The (100) surface of LiZnPS4 (I-4) (8.6 Å film) was studied in PBE (remark: doubtful: it includes the strain energy of another functional's geometry), where its γ_surf equals 0.32 J/m^2.
Within r²SCAN, orthorhombic PbBiK (Imma, #74) (remark: doubtful: the k-mesh, or the interpolation on it, may be too coarse) is found to have an E_form of -0.36 eV/atom.
Within PBEsol, the tetragonal HfO2(100) surface (10.7 Å film) is found to have a calculated lowest direct bandgap of 3.824 eV. In the lab, bulk HfO2 (monoclinic, P21/c) shows a smallest direct gap of 5.61 eV (powder, 300 K, diffuse reflectance).
Within r²SCAN, a substitutional F impurity at the O site (site 1 of 5) in orthorhombic ordered W0.75Mo0.25O3 (Amm2, #38) (1 in 24) (remark: doubtful: it includes the strain energy of another functional's geometry) is found to have a substitution energy E_sub of -1.14 eV.
A (100) film of TiO2 (about 12 Å thick, with S for the outermost O) was studied in PBEsol, where its CBM depth below vacuum equals 5.44 eV.
the trigonal Si2CGe(11-20) surface (P3m1, #156) (3.4 Å film) was studied in r²SCAN, where its CBM depth below vacuum equals 4.29 eV.
the trigonal ordered In0.5Ga0.5N(11-20) surface (P3m1, #156) (10.1 Å film) was studied in PBE+D4, where its CBM depth below vacuum equals 4.62 eV.
Within PBE, rhombohedral ordered In0.8Ga0.2P (R3m, #160) is found to have a m_h* (harmonic average over directions) of 0.110 m₀, a Hill shear modulus of 33.41 GPa, a Young's modulus E in the Hill approximation of 84.89 GPa, an elastic tensor component C11 of 111.1 GPa and an elastic tensor component C12 of 38.72 GPa.
The (110) surface of Li3Cd (Fm-3m) (7.0 Å film) was studied in PET-OMAD-S (machine-learned potential), where its γ_surf equals 0.57 J/m^2.
the cubic H4NBr(110) surface (P-43m, #215) (5.6 Å film) was studied in PBE+D3, where its ionisation energy equals 5.64 eV.
Within r²SCAN+rVV10, monoclinic ZrHf2S2Se4 (Cm, #8) (remark: doubtful: it includes the strain energy of another functional's geometry) is found to have an E_form of -1.66 eV/atom.
Within PBE+D3(BJ), a sheet of TaS2 (R-3m) (4 layers) is found to have an average nearest-neighbor distance of 2.468 Å, a thickness between the outermost atoms of 20.93 Å and an avg. interlayer spacing of 5.945 Å.
Within r²SCAN, a (010) slab of sinoite (Si2N2O) (5.5 Å film) is found to have an ionisation energy of 6.57 eV.
Within PBEsol, rhombohedral ordered GeTe0.75Se0.25 (R3m, #160) is found to have a K_0 of 42 GPa.
Within r²SCAN, the (11-20) surface of NiAs-type CrTe (P63/mmc) (4.0 Å film) is found to have an electronic DOS in a window of about ±0.4 eV centered on the Fermi energy of 0.558 states/eV per atom, a spin polarisation in the vicinity of the Fermi level of 98.52 % and a maximum spin magnetic moment on a single atom of 3.686 μB.
Within r²SCAN, a sheet of Al8Te4Se3S is found to have a m_h* (harmonic average over directions) of 0.238 m₀.
Within HSE06@PBE, orthorhombic tridymite (SiO2) (C2221, #20) is found to have a calculated bandgap energy of 7.34 eV. As measured, SiO2 (amorphous) has a band gap of 8.9 eV (approximate).
Within PBE, the trigonal Ge2SbAuTe5(11-20) surface (P3m1, #156) (8.5 Å film) is found to have an E_vac − E_F of 4.61 eV.
Within PBEsol+D3, a free-standing 2D crystal of monoclinic Sn3SSe5 (Cm, #8) (2 layers) (remark: doubtful) is found to have a CBM depth below vacuum of 5.09 eV.
A neutral Zn-on-Ge antisite in rhombohedral SnZn2GeO6 (R3, #146) (40-atom cell) was studied in PBEsol, where its mean outward relaxation of the nearest neighbours around the defect equals 0.113 Å and its maximum host-atom displacement Δr_max equals 0.179 Å.
Within rigid-ion Morse (force field), orthorhombic Ti2GeO6 (C222, #21) is found to have a Hill shear modulus of 18.57 GPa, a Young's modulus E in the Hill approximation of 52.40 GPa, a max. Γ phonon freq. (computed cell) of 1006 cm-1, a Poisson's ratio (Voigt–Reuss–Hill average) of 0.411, a longitudinal sound speed in the polycrystalline material of 6.814 km s⁻¹ and a transverse acoustic velocity v_T in polycrystalline form of 2.652 km s⁻¹.
Within PBE+D3(BJ), a free-standing 2D crystal of monoclinic BiSbSeTe2 (Pm, #6) (1 layer) is found to have a cleaving energy of 0.42 J/m^2.
A (100) thin film of AlCuCo (about 7 Å thick, with Sn for the outermost Al) was studied in r²SCAN, where its electronic DOS in a window of about ±0.2 eV centered on the Fermi energy equals 0.593 states/eV per atom, its spin polarisation in the vicinity of the Fermi level equals -33.27 % and its maximum spin magnetic moment on a single atom equals 1.776 μB.
Within AM05, L12 PdFe3 is found to have a net spin moment of 2.14 Bohr magnetons per atom.
triclinic Zn5Cd5S2Te8 (P1, #1) was studied in PBEsol, where its lattice parameter a equals 4.335 Å, its b equals 7.538 Å and its c-axis lattice parameter equals 17.93 Å.
Within PBEsol, orthorhombic NbTi2CN2 (Immm, #71) is found to have an E_form of -1.45 eV/atom.
orthorhombic Al2InP3 (Imm2, #44) was studied in HSE06, where its calculated lowest direct bandgap equals 2.366 eV.
A (110) film of MnSb4 (about 8 Å thick) was studied in PBE, where its lattice parameter a equals 5.787 Å, its b equals 6.389 Å, its average nearest-neighbor distance equals 2.698 Å and its thickness between the outermost atoms equals 7.278 Å.
Within vdW-DF, a free-standing 2D crystal of monoclinic ZnMnCl4 (C2/m, #12) (1 layer) (remark: doubtful) is found to have a m_h* (harmonic average over directions) of 1.479 m₀.
Within PBEsol, orthorhombic ordered Ge0.25Si0.75 (Fmm2, #42) is found to have a volume of 21.9 Å³/atom.
A substitutional Si impurity at the Al site (site 2 of 4) in monoclinic Al2GaN3 (Cm, #8) (1 in 8) was studied in PET-OMat-S (machine-learned potential), where its substitution energy E_sub equals 1.65 eV.
A (110) thin film of AlCo (about 8 Å thick, with Ti for the outermost Al) was studied in PBE, where its electronic DOS in a window of about ±0.2 eV centered on the Fermi energy equals 0.933 states/eV per atom.